First-principles data

According to PBEsol, tetrataenite (FeNi) (+1% strain applied along the [001] axis) has a V/N of 10.8 Å³/atom. Experimentally, unstrained FeNi (P4/mmm) has a volume of 11.49 Å³/atom (diffraction).
At the r2SCAN level, cubic Br3CsGe shows a V/N of 33.8 Å³/atom.